AlPO4·2H2O (P21/c): theory against experiment

Density. Calculations give 2.56 g/cm³ with r²SCAN+rVV10 and 2.52 g/cm³ with r2SCAN meta-GGA. Experiment gives 2.53 g/cm³ (metavariscite, X-ray density).

Volume. Calculations give 8.66 Å³/atom with r2SCAN meta-GGA and 8.52 Å³/atom with r²SCAN+rVV10. Measurements give 8.68 Å³/atom (diffraction).